PET-OMat-S (machine-learned potential) predicts that NiCo2Cu [P3m1, trigonal] (remark: without LO-TO splitting) has a highest zone-center phonon of 295 cm-1.
MACE-MPA-0 (machine-learned potential) gives AlAg2Li [P4/mmm, tetragonal] ((001) plane strained biaxially by +0.5%) (remark: without LO-TO splitting) a highest zone-center phonon of 330 cm-1.
DFT-r2SCAN predicts that In2GaP3 [I-4m2] (-1% biaxial strain in the (001) plane) (remark: without LO-TO splitting) has a highest zone-center phonon of 355 cm-1.
PET-MAD-S 1.6 (machine-learned potential) gives Hf2Nb2VC5 [R3m] (remark: without LO-TO splitting) a highest zone-center phonon of 681 cm-1.
DFT-PBE predicts that ordered Cd0.5Zn0.5S [P3m1, trigonal] (remark: without LO-TO splitting) has a highest zone-center phonon of 308 cm-1.
MACE-MPA-0+D3(BJ) (machine-learned potential) gives rhombohedral MoS2 (at 2 gigapascals) (remark: without LO-TO splitting) a highest zone-center phonon of 495 cm-1. In the lab, MoS2 (P63/mmc) at ambient pressure shows a highest zone-centre phonon of 470 cm⁻¹ (300 K, infrared reflectivity).
DFT-PBE predicts that GeTiO4 [P-421m, tetragonal] (with the lattice vectors of HfTiO4) (remark: without LO-TO splitting) has a highest zone-center phonon of 642 cm-1.
PET-MAD-S 1.6 (machine-learned potential) predicts that RuSb4 [P21/c, monoclinic] (remark: without LO-TO splitting) has a highest zone-center phonon of 210 cm-1.
PET-OMat-S (machine-learned potential) predicts that ScInN2 [Cm] (remark: without LO-TO splitting) has a highest zone-center phonon of 583 cm-1.
DFT-PBEsol predicts that rhombohedral Al4C3 (remark: without LO-TO splitting) has a highest zone-center phonon of 857 cm-1. When Al4C3 (R-3m) is measured, the highest zone-centre phonon is 864 cm⁻¹ (the highest of six Raman-active modes, at room temperature, by Raman spectroscopy, on a powder).
DFT-PBEsol gives marcasite FeS2 [Pnnm, orthorhombic] (remark: without LO-TO splitting) a highest zone-center phonon of 481 cm-1. When it is measured, the highest zone-centre phonon is 455 cm⁻¹ (Raman scattering).
DFT-PBE gives half-Heusler FeTaSb (under uniaxial strain of -3% in the [110] direction) (remark: without LO-TO splitting) a highest zone-center phonon of 282 cm-1.
MACE-MPA-0 (machine-learned potential) gives HfTiCN [P4/mmm, tetragonal] ((001) plane strained biaxially by +1.5%) (remark: without LO-TO splitting) a highest zone-center phonon of 560 cm-1.
DFT (LDA) predicts that Cd2ZrTiO4S2 [I4mm] (remark: without LO-TO splitting) has a highest zone-center phonon of 847 cm-1.
Stillinger-Weber (force field) predicts that Cd4SSeTe2 [Pm, monoclinic] ((001) plane strained biaxially by -3%) (remark: without LO-TO splitting) has a highest zone-center phonon of 346 cm-1.
CHGNet 0.3.0 (machine-learned potential) gives Sn2LaKO6 [P4/mmm, tetragonal] (remark: without LO-TO splitting) a highest zone-center phonon of 654 cm-1.